When SnGeSi₁₄ (P4̄2m) (+0.8% biaxial strain parallel to (001)) is calculated with GGA-PBE, the strain energy is 1.234 meV/atom and the avg. in-plane stress (+ = tension) is 1.182 GPa.

When HfTa3O8 (Pmmm) (-1.5% uniaxial strain along [010]) is calculated with GGA-PBEsol, the volume is 11.8 Å³/atom.

When Ru3Rh (R-3m) is calculated with MACE-MPA-0 (machine-learned potential), the E_f is 0.09 eV/atom.

We ran LDA on tetragonal silicon(IV) sulfide (I4̄2d) (+1.5% biaxial strain parallel to (001)) and found that its εzz (z normal to the (001) plane) is -1.775 %.

When Ga2Al2P3As (Amm2) (+1.8% shear strain between [001] and [010]) is calculated with GGA-PBEsol, the lowest zone-center optical phonon frequency (negative if imaginary) is 65.85 1/cm, the direction-averaged optical dielectric constant is 9.918 and the direction-averaged n(0) is 3.149.

When a sheet of GeSnSe4 (on the lattice of HfSnSe4) is calculated with GGA-PBE, the calculated E_gap is 0.25 eV.

We ran GGA-PBEsol on GeSi3C3Sn (R3m) (+0.5% uniaxial strain along [1-100]) and found that its lattice parameter a is 3.347 Å, its length of lattice vector c is 34.50 Å, its ρ_calc is 4.654 g/cc, its nearest-neighbor distance averaged over all atoms is 1.981 Å, its shortest Sn–neighbor distance in the first coordination shell is 2.103 Å and its longest Sn bond length in the first coordination shell is 2.228 Å.

We ran GGA-PBE on HfTiSi2O8 (I-4m2) (+2.4% biaxial strain in the (001) plane, other dimensions held) and found that its reciprocal of the direction-averaged inverse hole effective mass is 2.231 m_0 and its avg. in-plane stress (+ = tension) is 8.984 GPa.

When Ba₂FeReO₆ (I4/mmm) is calculated with PBE+U, the volume is 13.8 Å³/atom.

When Fe₅Ni (Cmmm) is calculated with PET-OMat-S (machine-learned potential) (remark: without LO-TO splitting), the highest-frequency Γ mode without LO–TO splitting is 293 1/cm.

When Ta₃NbO₁₀ (Amm2) (external pressure of 3 GPa) is calculated with rev-vdW-DF2, the calculated lowest direct band-gap energy E_dir is 3.075 eV.

We ran PET-OMat-S (machine-learned potential) on In2GaAs3 (P3m1) (on the lattice of In2GaP3) and found that its bulk modulus K is 87 GPa.

When GeMo₃C₃Sn (P3m1) is calculated with PW91, the D(E) averaged from about 0.2 eV below to about 0.2 eV above EF is 0.532 states/eV per atom.

We ran r²SCAN on PSN (Pb₂ScNbO₆) (Amm2) and found that its volume is 14.0 Å³/atom.

We ran GGA-PBEsol on FeSiAs (F4̄3m) and found that its lowest zone-center optical phonon frequency (negative if imaginary) is 229.9 1/cm.

When rock-salt caesium bromide is calculated with PBE0, the calculated lowest direct band-gap energy E_dir is 6.333 eV. In experiments on CsBr (Pm-3m), the band gap is 7.3 eV.